Simulation summary

zirconium cobalt arsenide (ZrCoAs) in F-43m by PBEsol → volume 16.0 Å3/atom
TiAl3 in Fmmm by PBEsol → volume 15.6 Å3/atom
scandium indium nitride (Sc2InN3) in I4/mmm, (001) biaxial strain, ε = +0.75% by PET-OMat-S (machine-learned potential) → volume 12.2 Å3/atom
GeSiC2 in R3m, (0001) biaxial strain, ε = +2.4% by PBEsol → volume 12.1 Å3/atom
zirconium titanium nitride (ZrTiN2) in P4/mmm by PET-OMAD-S (machine-learned potential) → volume 10.7 Å3/atom
Ti2AgAl in I4/mmm by PET-OMat-S (machine-learned potential) → volume 16.7 Å3/atom
potassium iodide (KI) in Fm-3m by PBEsol → volume 43.1 Å3/atom [experimental value: volume 44.09 Å³/atom (diffraction)]
Ir-Pd compound Ir3Pd in Pm-3m by PET-OMAD-S (machine-learned potential) → volume 14.1 Å3/atom
SbAl in Pmmn by r2SCAN (remark: doubtful: it relaxed to a cell whose proportions differ from the given one's by over 8%) → volume 25.8 Å3/atom [experimental value: SbAl (F-43m): volume 28.86 Å³/atom (diffraction)]
NbSiC2 in P3m1 by PBEsol → volume 12.2 Å3/atom
rock-salt KCl in Fm-3m by PBE → volume 32.4 Å3/atom [experimental value: volume 31.15 Å³/atom (diffraction)]
cubic Ag2O in Pn-3m, at 6 GPa by SevenNet-0 (machine-learned potential) → volume 17.4 Å3/atom [experimental value: Ag2O (Pn-3m) at ambient pressure: volume 17.98 Å³/atom (diffraction)]
hcp Mg in P63/mmc, at 1 GPa by LAK → volume 21.8 Å3/atom [experimental value: Mg (P63/mmc) at ambient pressure: volume 23.79 Å³/atom (diffraction)]
platinum silicide (Pt2Si) in I4/mmm, at 7.5 GPa by LDA → volume 14.5 Å3/atom [experimental value: Pt2Si (I4/mmm) at ambient pressure: volume 15.49 Å³/atom (diffraction)]
B2 TiAl in Pm-3m by PBEsol → volume 15.7 Å3/atom
hcp Ru in P63/mmc, at 3 GPa by PET-OMAD-S (machine-learned potential) → volume 13.2 Å3/atom [experimental value: Ru (P63/mmc) at ambient pressure: volume 13.57 Å³/atom (diffraction)]